Q: What does r2SCAN meta-GGA give for PuIn3 (P4/mmm) (+2.4% biaxial strain in the (001) plane) (remark: not the ground state)?
A: The magnetic moment is 0.00 μ_B/atom.

Task: estimate the optPBE-vdW result for Pd8Ni3Pt (No. 1).
Answer: magnetic moment 0.44 μ_B/atom

Q: What does DFT (PBEsol) give for Sc2VNiO6 (P21/c) (remark: doubtful)?
A: The magnetic moment is 0.10 μ_B/atom.

Experiment gives Fe2O3 (γ, Fd-3m) a saturation moment per atom of 0.48 μB (per Fe8/3O4 formula unit).
Q: What does r2SCAN meta-GGA give for Rh2O3(II)-type ferric oxide (No. 60)?
A: The magnetic moment is 2.00 μ_B/atom.

Task: estimate the DFT (PBEsol) result for Co2Ge (Pnma) (-0.8% uniaxial strain along [010]).
Answer: magnetic moment 0.29 μ_B/atom

Task: estimate the DFT (PBEsol) result for Sr2CuF6 (Cmce) (-1% uniaxial strain along [100]).
Answer: magnetic moment 0.11 μ_B/atom

Q: What does r2SCAN meta-GGA give for Co3Pt2Cu (C2/m) (-1.5% biaxial strain in the (001) plane)?
A: The magnetic moment is 1.05 μ_B/atom.

Task: estimate the DFT-LDA result for Mg2MoInO6 (No. 146).
Answer: magnetic moment 0.10 μ_B/atom

Task: estimate the GAM result for nickel gallium sulfide (No. 12).
Answer: magnetic moment 0.00 μ_B/atom

Q: What does DFT (PBEsol) give for manganese aluminum (No. 221) ([111] axis strained by +1.5%, remaining dimensions unchanged)?
A: The magnetic moment is 0.94 μ_B/atom.

Q: What does r2SCAN meta-GGA give for PtNi7 (P-6m2) (+2.4% biaxial strain in the (0001) plane)?
A: The magnetic moment is 0.73 μ_B/atom.

Task: estimate the LDA+SOC result for ScFeBC (No. 129).
Answer: magnetic moment 0.40 μ_B/atom

In the lab, MnFeCoNi (fcc, Fm-3m) at ambient pressure shows a saturation moment per atom of 0.19 μB (as-cast, not at 0 K).
Q: What does vdW-DF-C09 give for MnFeCoNi (No. 47) (at a pressure of 3 GPa)?
A: The magnetic moment is 0.00 μ_B/atom.

Q: What does rSCAN give for Li2FeAlO4 (No. 31)?
A: The magnetic moment is 0.62 μ_B/atom.

Task: estimate the DFT (PBEsol) result for MgGd2FeO6 (No. 12) (at a pressure of 6 GPa).
Answer: magnetic moment 1.60 μ_B/atom

Task: estimate the DFT (PBEsol) result for K2NiPbO4 (No. 10) (antiferromagnetic order between adjacent (001) planes).
Answer: magnetic moment 0.00 μ_B/atom

Task: estimate the DFT-LDA result for TiCoGe (P-62m) (at 5 GPa).
Answer: magnetic moment 0.00 μ_B/atom

In experiments on UCuP2 (I4/mmm), the net moment is 0.245 μB/atom (by magnetic measurements, on a single crystal).
Task: estimate the HSE12s result for UCuP2 (No. 139) ((001) biaxial strain, ε = +4.5%).
Answer: magnetic moment 0.51 μ_B/atom

Task: estimate the r2SCAN meta-GGA result for ZrMn6GaGe5 (P-6m2).
Answer: magnetic moment 0.96 μ_B/atom

Task: estimate the optB88-vdW result for MnFe8Pt3Pd4 (No. 99).
Answer: magnetic moment 1.75 μ_B/atom

Q: What does vdW-DF-C09 give for Cs2BaIrO4 (No. 119) (remark: not the ground state)?
A: The magnetic moment is 0.00 μ_B/atom.

Task: estimate the DFT (PBEsol) result for Ti2RuNi2Pt5 (No. 123).
Answer: magnetic moment 0.07 μ_B/atom

Q: What does vdW-DF2 give for Ru2MoAl7Co (No. 8)?
A: The magnetic moment is 0.13 μ_B/atom.

Task: estimate the r2SCAN meta-GGA result for ordered MnAl1.5Ga1.5 (No. 21).
Answer: magnetic moment 0.55 μ_B/atom

Task: estimate the DFT (PBEsol) result for MnNi2InN (No. 123) (remark: doubtful).
Answer: magnetic moment 0.40 μ_B/atom

Task: estimate the DFT-LDA result for Cs2PbCrCl6 (No. 225) (in the ferromagnetic phase).
Answer: magnetic moment 0.40 μ_B/atom

Task: estimate the DFT (PBEsol) result for hexagonal gadolinium oxysulfide (No. 164) ((11-20) biaxial strain, ε = +0.75%).
Answer: magnetic moment 2.80 μ_B/atom

Task: estimate the WC result for TiOsFeAl (No. 216).
Answer: magnetic moment 0.19 μ_B/atom

Q: What does r2SCAN meta-GGA give for CrPt2Cd (No. 123) (under uniaxial strain of +1.2% in the [110] direction)?
A: The magnetic moment is 0.00 μ_B/atom.

Task: estimate the r2SCAN meta-GGA result for MnPd2Al4 (No. 166) (at the lattice parameters of MnNi2Al4).
Answer: magnetic moment 0.40 μ_B/atom

Task: estimate the r²SCAN+SOC result for WCr2PtN (No. 123).
Answer: magnetic moment 0.00 μ_B/atom

Task: estimate the MGGAC result for Cs4CrSe4 (No. 121).
Answer: magnetic moment 0.22 μ_B/atom